Calculated properties

formula & symmetry & system & functional & remark & result & experiment \\
\hline
Cu3PtO6 & R3 & at 600 K & r²SCAN & - & 50% thermal conductivity accumulation frequency 71 cm⁻¹; 90% thermal conductivity accumulation frequency 186 cm⁻¹ & - \\
MgSiO3 post-perovskite & Cmcm & absolute temperature 600 K & r²SCAN & - & lattice thermal conductivity along the a axis 13 W/m-K; κ_L along b 4.8 W/m-K; lattice thermal conductivity along [001] 8.5 W/m-K & - \\
orthorhombic MgSnN2 (magnesium tin nitride) & Pna21 & - & r²SCAN & - & mean vibrational wavenumber of the Mg sublattice 325 cm⁻¹; mean vibrational wavenumber of the Sn sublattice 188 cm⁻¹; mean vibrational wavenumber of the N sublattice 527 cm⁻¹ & - \\
tetragonal Mg2TeSe & I-42d & electron carriers & r²SCAN + SOC & - & maximum power factor per unit relaxation time (PF/τ) at 300 K 6.4 ×10¹⁰ W/(m K² s); maximum power factor per unit relaxation time (PF/τ) at 600 K 21 ×10¹⁰ W/(m K² s); maximum power factor per unit relaxation time (PF/τ) at 900 K 39 ×10¹⁰ W/(m K² s) & - \\
Dion–Jacobson RbLaNb2O7 & Imma & holes in the valence band & HSE06 + SOC & The holes are so heavy that they may hop rather than move in bands, which the calculation assumes & maximum power factor per unit relaxation time (PF/τ) at 300 K 9.1 ×10¹⁰ W/(m K² s); maximum power factor per unit relaxation time (PF/τ) at 600 K 14 ×10¹⁰ W/(m K² s); maximum power factor per unit relaxation time (PF/τ) at 900 K 18 ×10¹⁰ W/(m K² s) & - \\
monoclinic Ba2CaAl2P4 (barium calcium aluminum phosphide) & C2/m & absolute temperature 300 K & r²SCAN+rVV10 & - & median mean free path of heat carriers 31 nm; median v_g of heat-carrying phonons 2.5 km/s; median τ_ph (heat carriers) 13 ps & - \\
half-Heusler HoPtBi & - & holes in the valence band & HSE & - & maximum power factor per unit relaxation time (PF/τ) at 300 K 8.5 ×10¹⁰ W/(m K² s); maximum power factor per unit relaxation time (PF/τ) at 600 K 22 ×10¹⁰ W/(m K² s); maximum power factor per unit relaxation time (PF/τ) at 900 K 39 ×10¹⁰ W/(m K² s) & - \\
hexagonal intermetallic CaAgBi & P63mc & electron carriers & HSE06 + SOC & - & S at carrier concentration 1e+18 cm⁻³ and T = 300 K -48 μV K⁻¹; S at carrier concentration 1e+19 cm⁻³ and T = 300 K -51 μV K⁻¹; S at carrier concentration 1e+20 cm⁻³ and T = 300 K -61 μV K⁻¹; S at carrier concentration 1e+21 cm⁻³ and T = 300 K -49 μV K⁻¹ & - \\
monoclinic BaCuN (barium copper nitride) & C2/c & holes in the valence band & r²SCAN + SOC & The undoped crystal's own electrons and holes change the coefficient by 10 μV/K or more up to 10²⁰ per cm³ at 300 K, up to 10²⁰ at 600 K and up to 10²¹ at 900 K, and the second set's often at heavier doping and lower temperature too. Those values, of which some even have their sign reversed, hang on the gap, and on giving electrons and holes the same relaxation time. r2SCAN can close a real gap. HSE06 gives these bands a gap of 0.55 eV & maximum power factor per unit relaxation time (PF/τ) at 300 K 3.4 ×10¹⁰ W/(m K² s); maximum power factor per unit relaxation time (PF/τ) at 600 K 8.4 ×10¹⁰ W/(m K² s); maximum power factor per unit relaxation time (PF/τ) at 900 K 8.2 ×10¹⁰ W/(m K² s) & - \\
Na4Ga3Ge3O12Cl & P-43n & - & r²SCAN & signs depend on the cell's orientation & linear electrooptic coefficient r41 (electronic only) -0.75 pm/V & - \\
trigonal CaMg2SbAs & P3m1 & - & r²SCAN+rVV10 and r²SCAN & - & frequency of the most intense Raman mode 147 cm⁻¹; Raman peak area percent (strongest line) 43; scattering efficiency of the strongest Raman line 1200 ×10⁻⁹ per cm per sr; spectrally integrated Raman efficiency (all bands) 2800 ×10⁻⁹ per cm per sr; Tr(ε_∞)/3 8.40 & - \\
orthorhombic BaCaMgSbP & Cmc21 & absolute temperature 300 K & r²SCAN+rVV10 & - & lattice contribution to the thermal conductivity along a within one grain of size 100 nm 2.7 W/m-K; intragranular κ_lat along the b axis (grain size 100 nm) 1.3 W/m-K; intragranular κ_lat along the c axis (grain size 100 nm) 1.4 W/m-K & - \\
cubic RhPSe & P213 & electron carriers & HSE06 + SOC & - & S at carrier concentration 1e+18 cm⁻³ and T = 900 K -841 μV K⁻¹; S at carrier concentration 1e+19 cm⁻³ and T = 900 K -643 μV K⁻¹; S at carrier concentration 1e+20 cm⁻³ and T = 900 K -445 μV K⁻¹; S at carrier concentration 1e+21 cm⁻³ and T = 900 K -250 μV K⁻¹ & - \\
tetragonal NaCuSe (sodium copper selenide) & P4/nmm & - & r²SCAN & - & F_vib(50 K) 22 meV/atom; F_vib(100 K) 16 meV/atom; F_vib(200 K) -10 meV/atom; F_vib(298 K) -47 meV/atom; F_vib(600 K) -206 meV/atom; F_vib(1000 K) -476 meV/atom & - \\
ZnGaAlSe4 & I-4 & electrons & HSE06 + SOC & - & S at carrier concentration 1e+18 cm⁻³ and T = 600 K -374 μV K⁻¹; S at carrier concentration 1e+19 cm⁻³ and T = 600 K -188 μV K⁻¹; S at carrier concentration 1e+20 cm⁻³ and T = 600 K -71 μV K⁻¹ & - \\
triclinic BaZnSn2F8 (barium zinc tin fluoride) & P-1 & - & r²SCAN+rVV10 & has imaginary modes & minimum phonon frequency (negative if imaginary) -37 cm⁻¹; frequency of the highest phonon mode 476 cm⁻¹; highest LO phonon frequency at Γ 476 cm⁻¹ & - \\
tetragonal Hf3Te2 (hafnium telluride) & I4/mmm & - & PBEsol + SOC & - & ħω_p,a 3.5 eV; plasma energy along the c axis 1.6 eV & - \\
tetragonal AgTaO3 (silver tantalum oxide) & P4/mbm & electron carriers & r²SCAN + SOC & - & S at carrier concentration 1e+18 cm⁻³ and T = 900 K -718 μV K⁻¹; S at carrier concentration 1e+19 cm⁻³ and T = 900 K -520 μV K⁻¹; S at carrier concentration 1e+20 cm⁻³ and T = 900 K -324 μV K⁻¹; S at carrier concentration 1e+21 cm⁻³ and T = 900 K -141 μV K⁻¹ & - \\
cubic La3Au3Sb4 (lanthanum gold antimonide) & I-43d & electron carriers & r²SCAN + SOC & The undoped crystal's own electrons and holes change the coefficient by 10 μV/K or more up to 10¹⁸ per cm³ at 600 K and up to 10¹⁹ at 900 K, and the second set's often at heavier doping and lower temperature too. Those values hang on the gap, and on giving electrons and holes the same relaxation time. r2SCAN usually makes a gap too narrow. HSE06 gives these bands a gap of 0.77 eV & S at carrier concentration 1e+18 cm⁻³ and T = 600 K -548 μV K⁻¹; S at carrier concentration 1e+19 cm⁻³ and T = 600 K -379 μV K⁻¹; S at carrier concentration 1e+20 cm⁻³ and T = 600 K -205 μV K⁻¹; S at carrier concentration 1e+21 cm⁻³ and T = 600 K -70 μV K⁻¹ & - \\
chalcopyrite AgGaS2 & I-42d & holes & r²SCAN + SOC & - & S at carrier concentration 1e+18 cm⁻³ and T = 600 K 716 μV K⁻¹; S at carrier concentration 1e+19 cm⁻³ and T = 600 K 518 μV K⁻¹; S at carrier concentration 1e+20 cm⁻³ and T = 600 K 327 μV K⁻¹; S at carrier concentration 1e+21 cm⁻³ and T = 600 K 158 μV K⁻¹ & - \\
tetragonal Mg3BN3 & P4/mmm & - & r²SCAN & - & heat capacity per unit mass at 300 K 0.993 kJ/(kg K) & - \\
Sr2PN3 & Cmce & at 600 K & r²SCAN & - & median mean free path of heat carriers 26 nm; median v_g of heat-carrying phonons 3.2 km/s; median τ_ph (heat carriers) 6.0 ps & - \\
tetragonal La2NiSb4 (lanthanum nickel antimonide) & P-4m2 & - & PBEsol + SOC & - & unscreened plasma frequency 3.3 eV; root mean square electron velocity on the Fermi surface 0.46 ×10⁶ m/s; DOS at E_F summed over both spin channels 0.54 per eV per atom; electron-phonon coupling parameter λ_ep 0.39; transport electron-phonon coupling constant 0.41; phonon energy at 50% of the integrated transport EPC strength λ_tr 12 meV & - \\
MnSbSe2Br & Pnma & - & HSE & - & electronic contribution to the dielectric constant 8.60; refractive index n 2.93; birefringence δ 0.566; below-gap reflectance 0.242; electronic polarisability 21.5 Å³ per formula unit & - \\
Rb2CaEuSb2 & P-4m2 & - & r²SCAN+rVV10 & - & average on-site force constant of Rb 18 N/m; average on-site force constant of Ca 62 N/m; average on-site force constant of Eu 79 N/m; average on-site force constant of Sb 64 N/m & - \\
Sr5Cr3O12F & P21 & - & r²SCAN+U & - & average volume per atom 15.2 Å3/atom & - \\
trigonal MgZnCoF6 (magnesium zinc cobalt fluoride) & P-31c & - & r²SCAN+U and HSE06 & - & electronic contribution to the dielectric constant 2.22; ε_ion 3.99; refractive index n 1.49; birefringence δ 0.045; below-gap reflectance 0.039; electronic polarisability 6.90 Å³ per formula unit & - \\
AlSbO4 & Cmmm & at 600 K & r²SCAN & - & median phonon group velocity (heat-carrying modes, κ_max direction) 4.2 km/s; median relaxation time of heat-carrying phonons along the highest-κ direction 3.5 ps & - \\
ThAgPO & P4/nmm & holes & r²SCAN + SOC & The undoped crystal's own electrons and holes change the coefficient by 10 μV/K or more up to 10¹⁸ per cm³ at 300 K, up to 10¹⁹ at 600 K and up to 10¹⁹ at 900 K, and the second set's often at heavier doping and lower temperature too. Those values hang on the gap, and on giving electrons and holes the same relaxation time. r2SCAN usually makes a gap too narrow. HSE06 gives these bands a gap of 0.30 eV & maximum PF/τ at 300 K with a Seebeck coefficient of at least 100 μV/K in magnitude 2.1 ×10¹⁰ W/(m K² s); maximum PF/τ at 600 K with a Seebeck coefficient of at least 100 μV/K in magnitude 12 ×10¹⁰ W/(m K² s) & - \\
orthorhombic YTe3 (yttrium telluride) & Cmcm & - & r²SCAN+rVV10 & - & frequency of the highest phonon mode 161 cm⁻¹; average phonon frequency 105 cm⁻¹; Debye temperature θ_D from the average phonon frequency 201 K; largest frequency gap in the phonon band structure 0 cm⁻¹; energy of zero-point lattice vibrations 19.5 meV/atom; specific heat c_v at 298 K 0.207 kJ/(kg K) & Debye temperature = 184 K (in the charge-density-wave state, from the low-temperature heat capacity, on a single crystal) \\
CaHfO3 & R-3 & - & r²SCAN & - & shortest Hf–O bond length 2.04 Å; shortest Ca–O bond length 2.31 Å & - \\
beta-K2SO4-type Ba2SiO4 & - & holes in the valence band & HSE06 + SOC & - & S at carrier concentration 1e+18 cm⁻³ and T = 300 K 757 μV K⁻¹; S at carrier concentration 1e+19 cm⁻³ and T = 300 K 559 μV K⁻¹; S at carrier concentration 1e+20 cm⁻³ and T = 300 K 360 μV K⁻¹; S at carrier concentration 1e+21 cm⁻³ and T = 300 K 161 μV K⁻¹ & - \\